DFT results

Y5Al2As (space group I4/mcm)
functional: DFT (r2SCAN)
average volume per atom: 25.6 Å^3/atom

Ba2AuGe (space group Cmcm)
functional: DFT (r2SCAN)
average volume per atom: 35.7 Å^3/atom

MgZnAl (space group Imma)
functional: DFT (r2SCAN)
average volume per atom: 17.3 Å^3/atom

Na2CuMnF8 (space group Cmmm)
functional: r2SCAN+U
average volume per atom: 12.7 Å^3/atom

TiTaVIr (space group Pmmm)
functional: DFT (r2SCAN)
average volume per atom: 15.3 Å^3/atom

MgV4S8 (space group R-3m)
functional: DFT (r2SCAN)
average volume per atom: 18.5 Å^3/atom

CdF2·H2O (space group Cmc2_1)
functional: r2SCAN+rVV10
average volume per atom: 9.0 Å^3/atom

C5H11Cl2N3 (space group P21)
functional: r2SCAN+rVV10
average volume per atom: 9.8 Å^3/atom
measured: volume = 10.08 Å³/atom (150 K, diffraction)

TlSrGaF6 (space group P312)
functional: DFT (r2SCAN)
average volume per atom: 18.6 Å^3/atom

Li2MnIrO6 (space group C2)
functional: r2SCAN+U
average volume per atom: 10.4 Å^3/atom

Sr2CeMgS5 (space group Cmc21)
functional: DFT (r2SCAN)
average volume per atom: 24.6 Å^3/atom

CrAmS3 (space group Pnma)
functional: DFT (r2SCAN)
average volume per atom: 18.9 Å^3/atom

Ba2IrZn2 (space group C2/m)
functional: DFT (r2SCAN)
average volume per atom: 29.6 Å^3/atom

CsRbCd2Sb2 (space group P4mm)
functional: r2SCAN+rVV10
average volume per atom: 34.9 Å^3/atom

NbWMn4 (space group F-43m)
functional: DFT (r2SCAN)
average volume per atom: 14.1 Å^3/atom

Sr2IrZn6 (space group P-3m1)
functional: DFT (r2SCAN)
average volume per atom: 19.5 Å^3/atom

ErCuIn (space group P-62m)
functional: DFT (r2SCAN)
average volume per atom: 20.3 Å^3/atom

SrInBi (space group Pnma)
functional: r2SCAN+rVV10
average volume per atom: 34.6 Å^3/atom

HgInF6 (space group P-1)
functional: DFT (r2SCAN)
average volume per atom: 14.9 Å^3/atom

Y2RhIr4Ge3 (space group P-4m2)
functional: DFT (r2SCAN)
average volume per atom: 17.7 Å^3/atom

Pd2Ga (space group P6_3/mmc)
functional: DFT (r2SCAN)
average volume per atom: 14.7 Å^3/atom
measured: Pd2Ga (Pnma): volume = 14.54 Å³/atom (diffraction)

La2Ni3Si2 (space group C2/m)
functional: DFT (r2SCAN)
average volume per atom: 17.9 Å^3/atom
measured: La2Ni3Si2 (P21/c): volume = 18.65 Å³/atom (293 K, diffraction)

Sr2AgIn4Ga3 (space group P-4m2)
functional: DFT (r2SCAN)
average volume per atom: 24.9 Å^3/atom

YAgZn2 (space group Cmcm)
functional: DFT (r2SCAN)
average volume per atom: 19.0 Å^3/atom